Q: What does r2SCAN give for MgIr2In (space group Fm-3m, no. 225)?
A: The unit-cell parameter a is 6.314 angstrom, the theoretical density is 13.81 g/cm³, the avg. NN distance rNN is 2.734 angstrom and the closest atom–atom distance is 2.734 angstrom.

Task: estimate the LDA result for the MgAgBi (110) surface (space group F-43m, no. 216) (11.7-Å-thick slab).
Answer: work function Φ 4.3 eV

Q: What does PBEsol give for Fe5Co4 (space group I4/mmm)?
A: The calculated bandgap is 0.0 eV.

Q: What does PBEsol+D3 give for silicon replacing arsenic in K2CaMgAs2 (space group P-4m2, no. 115) (1 out of 8) (remark: doubtful: it includes the strain energy of another functional's geometry)?
A: The substitution energy E_sub is 2.7 eV.

Task: estimate the PBEsol result for NbMo2 (space group I4/mmm, no. 139).
Answer: elastic Debye temperature θD 431.8 K

Task: estimate the vdW-DF2 result for monoclinic Ga2S3 (space group Cc).
Answer: calculated largest eigenvalue gap in the neighborhood of the Fermi level 1.785 eV and calculated energy separation between the highest filled and lowest empty states 1.785 eV
In experiments on it, the band gap is 3.05 eV (monoclinic, single crystal, 300 K, thermoreflectance).

Q: What does r2SCAN give for germanium replacing indium (site 2 of 2) in In2Al2BAs5 (space group R3m, no. 160) (1 out of 8) (remark: doubtful)?
A: The substitution energy E_sub is 1.0 eV.

Q: What does PBEsol give for the Tl2ZrF6 (10-10) surface (space group P-3m1, no. 164) (5.3-Å-thick slab)?
A: The calculated minimum vertical band gap is 5.426 eV.

Task: estimate the N12-SX result for the Cs2MgCl4 (100) surface (space group I4/mmm, no. 139) (7.6-Å-thick slab).
Answer: calculated bandgap 4.9 eV

Q: What does SevenNet-l3i5+D3(BJ) (machine-learned potential) give for AlMgZnSbO6 (space group R3, no. 146)?
A: The elastic Debye temperature θD is 643.3 K.

Q: What does r2SCAN give for CdHgSSe (space group P3m1, no. 156)?
A: The unit-cell parameter a is 4.266 angstrom and the c-axis lattice parameter is 20.89 angstrom.

Q: What does PBEsol give for the Ni (111) surface (18.0-Å-thick slab)?
A: The work function Φ is 5.2 eV.
When it is measured, the work function is 5.22 eV (fcc, single crystal, (111) face, thermionic emission).